CaAc2O3Te (C2/m, monoclinic); r2SCAN; formation enthalpy: -3.18 eV/atom
Hf4In5Al (P4/m); r2SCAN; formation enthalpy: -0.27 eV/atom
strontium squarate (P4/m, tetragonal); r2SCAN+rVV10; formation enthalpy: -1.22 eV/atom
Zr6CoBi2 (P-62m, hexagonal); r2SCAN; formation enthalpy: -0.40 eV/atom
trigonal BaSi2 (P-3m1); r2SCAN; formation enthalpy: -0.42 eV/atom [measured: BaSi2 (Pnma): formation enthalpy -140 kJ/mol (powder, Knudsen effusion vapour pressures)]
Rb3Sn2O3Br (P-3m1); r2SCAN+rVV10; formation enthalpy: -1.69 eV/atom
Ti4WSb (Cmmm, orthorhombic); r2SCAN; formation enthalpy: -0.15 eV/atom
TlCuZrSe3 (Cmcm, orthorhombic); r2SCAN+rVV10; formation enthalpy: -1.03 eV/atom
ThCd2 (P6/mmm, hexagonal); r2SCAN; formation enthalpy: -0.21 eV/atom
Sr2NiN2 (I4/mmm, tetragonal); r2SCAN; formation enthalpy: -0.73 eV/atom
V3Fe3C (Fd-3m, cubic); r2SCAN; formation enthalpy: -0.21 eV/atom
Ni2PtIn3 (Cmmm, orthorhombic); r2SCAN; formation enthalpy: -0.37 eV/atom
Ca2Pt3Si5 (Ibam, orthorhombic); r2SCAN; formation enthalpy: -0.88 eV/atom
RbOH·H2O (Cmc21, orthorhombic); rev-vdW-DF2; formation enthalpy: -1.27 eV/atom [measured: RbOH(H2O) (phase not stated): formation enthalpy -178.98 kcal/mol (single crystal, 298 K)]
RbNH2SO3 (Cm, monoclinic); r2SCAN; formation enthalpy: -1.20 eV/atom
Bi2OS2 (P4/nmm, tetragonal); optB86b-vdW; formation enthalpy: -0.76 eV/atom
KInBr2 (P4/mmm, tetragonal); r2SCAN+rVV10; formation enthalpy: -1.33 eV/atom
RaBaCu4As4 (P4/nmm, tetragonal); r2SCAN; formation enthalpy: -0.58 eV/atom
NaBiTeO6 (P312, trigonal); r2SCAN; formation enthalpy: -1.18 eV/atom
wolframite nickel tungsten oxide; r2SCAN+U; formation enthalpy: -1.94 eV/atom [measured: formation enthalpy -1.958 eV/atom (298 K)]
SrLaBr5 (P21/m, monoclinic); r2SCAN+rVV10; formation enthalpy: -2.27 eV/atom
Cd3I4Br2 (Pmmn); r2SCAN+rVV10; formation enthalpy: -0.80 eV/atom
Cs2Te2O5 (Amm2); HSE06; formation enthalpy: -1.28 eV/atom
Rh2NbIn (Fm-3m, cubic); r2SCAN; formation enthalpy: -0.44 eV/atom